formula  space group  case  experimental value  method  atomic volume [Å³ per atom]
SnPb4Ge5  I-4  -  -  r²SCAN  31
ScZnTlC$_{2}$ (scandium zinc thallium carbide)  No. 115  at 5 GPa  -  MACE-MPA-0 (machine-learned potential)  15
PbCdS$_{2}$ (lead cadmium sulfide)  No. 160  -  -  SevenNet-l3i5 (machine-learned potential)  31
Mg$_{5}$Se$_{4}$Te  No. 119  -  -  GGA-PBEsol  27
PdAg$_{2}$Cu$_{3}$Sn$_{2}$ intermetallic  No. 6  -1.6% uniaxial strain along [100]  -  GGA-PBE  16
cubic KCdF3  Pm-3m  -  KCdF3 (Pnma): volume 16.13 Å³/atom (diffraction)  CHGNet 0.3.0+D3(BJ) (machine-learned potential)  17
CsAu$_{3}$Se$_{2}$ (cesium gold selenide)  No. 164  -  volume 29.64 Å³/atom (diffraction)  r²SCAN  31
CoBaOSe  No. 63  -  -  PET-OMat-S (machine-learned potential)  22
TaN (tantalum nitride)  No. 186  -  TaN (P6/mmm): volume 11.28 Å³/atom (diffraction)  r²SCAN  13
CoPdO$_{2}$ delafossite  -  +2% biaxial strain in the (0001) plane  -  DFT-LDA  10
OsRuB$_{4}$ (osmium ruthenium boride)  No. 25  -  -  MACE-MPA-0 (machine-learned potential)  9
TiO2  P42/nmc  -  TiO2 (P42/mnm): volume 10.41 Å³/atom (diffraction)  GGA-PBEsol  10
CsCl-type AlRu  -  -  volume 13.39 Å³/atom (diffraction)  PET-OMAD-S (machine-learned potential)  13
GeSi$_{5}$N$_{8}$  No. 82  +0.8% biaxial strain in the (001) plane  -  SevenNet-l3i5 (machine-learned potential)  10
Mo2CoS4  C2/m  -1% biaxial strain in the (010) plane  unstrained Mo2CoS4 (C2/m): volume 15.82 Å³/atom (diffraction)  GGA-PBE  15
YScAlN$_{3}$ (yttrium scandium aluminum nitride)  No. 44  at 4 GPa  -  GGA-PBE  12
Ca2SSe  P-6m2  -  -  GGA-PBEsol  29
Bi$_{2}$Pd intermetallic  No. 139  -  volume 24.46 Å³/atom (diffraction)  DFT-LDA  23
Y2Sc2AlN5  C2/m  -  -  r²SCAN  12
CuZnSSe  P3m1  -2% biaxial strain in the (10-10) plane  -  SevenNet-l3i5 (machine-learned potential)  20
Al$_{4}$PAs$_{3}$  No. 156  -  -  GFN1-xTB (tight binding)  22
Sn$_{2}$SSe  No. 38  -0.5% biaxial strain in the (001) plane  -  rev-vdW-DF2  25
HgCdSeTe  No. 25  -  -  GGA-PBEsol  31
L12 Ni$_{3}$Ge  -  -  -  GGA-PBEsol  11
Hg$_{6}$S$_{5}$Se  No. 156  -  -  PW91  27
Ru$_{2}$NiCu intermetallic  No. 8  -  -  GGA-PBEsol  12
CaCd$_{2}$As$_{2}$ (calcium cadmium arsenide)  No. 164  -1.5% biaxial strain in the (0001) plane  unstrained CaCd2As2 (P-3m1): volume 23.99 Å³/atom (diffraction)  GGA-PBE  24
Pb$_{2}$HfTiO$_{6}$ (lead hafnium titanium oxide)  No. 123  -  -  GGA-PBEsol  13
Fe$_{4}$SeTe$_{3}$  No. 99  -  -  PBE+D3(BJ)  20
LiAlTe$_{2}$ (lithium aluminum telluride)  No. 160  -  -  r²SCAN  30
Ba3RhVO7  I4mm  -  -  GGA-PBEsol  14
β-NaS  No. 194  -  NaS (R-3m): volume 26.23 Å³/atom (diffraction)  GGA-PBEsol  22